Calculated properties

crystal & symmetry & case & method & remark & result & experimental value \\
\hline
SrMgZnSb$_{2}$ & Cmc2$_{1}$, No. 36 & - & PET-MAD-S 1.6 (machine-learned potential) & without LO-TO splitting & highest zone-center phonon frequency 252 cm-1 & - \\
CuAu-type NbIr & - & -2% uniaxial strain parallel to [001] & r2SCAN meta-GGA & doubtful & energy relative to the unstrained cell 7.571 meV/atom & - \\
C10H6Br2N2O4 & P-1 & - & r2SCAN+D4 & - & formation energy -0.3 eV/atom & - \\
Ba2PdCu3Ga4 & P-4m2 & - & DFT (PBEsol) & - & elastic constant C33 72.36 GPa; elastic constant C44 13.30 GPa; Poisson's ratio (Hill average) 0.388; longitudinal speed of sound in a polycrystal 3.357 km/s; transverse speed of sound in a polycrystal 1.437 km/s; elastic Debye temperature 178.2 K & - \\
C$_{14}$H$_{18}$Au$_{2}$Cl$_{4}$N$_{2}$ & C2/m, No. 12 & (001)-plane biaxial strain: +1.5%, cell clamped out of plane & rVV10 & doubtful & mean electron effective mass 1.35 m_e & - \\
V$_{5}$Pd & C2/m, No. 12 & - & r2SCAN meta-GGA & - & volume 13 Å³/atom & - \\
zinc-blende InSb & F-43m & -1.6% biaxial strain in the (110) plane & TPSS & - & volume 35 Å³/atom & unstrained InSb (F-43m): volume = 33.98 Å³/atom (diffraction) \\
Hf$_{2}$FeN & P6$_{3}$/mmc, No. 194 & - & DFT (PBEsol) & - & volume 14 Å³/atom & - \\
LaScO$_{2}$Se & Cmcm, No. 63 & +3.6% uniaxial strain parallel to [100] & HSE06 hybrid DFT & - & theoretical smallest direct gap 3.048 eV; energy relative to the unstrained cell 9.997 meV/atom; uniaxial stress, positive in tension 5.104 GPa & - \\
In$_{3}$AlGaPAs$_{4}$ & C2, No. 5 & biaxial ε$_{∥}$ = -3%, (100) plane & HSE06 hybrid DFT & doubtful: the cell may not be fully relaxed & theoretical band gap 1.3 eV & - \\
MnIr2Al3 & P4/mmm & - & vdW-DF-cx & - & density of states within about 0.2 eV of the Fermi level 0.453 states/eV per atom; spin polarisation near the Fermi level -73.11 %; largest spin moment on one atom 1.629 μB & - \\
CaPtGa$_{6}$ & P4/mmm, No. 123 & - & r2SCAN meta-GGA & - & formation energy -0.5 eV/atom & - \\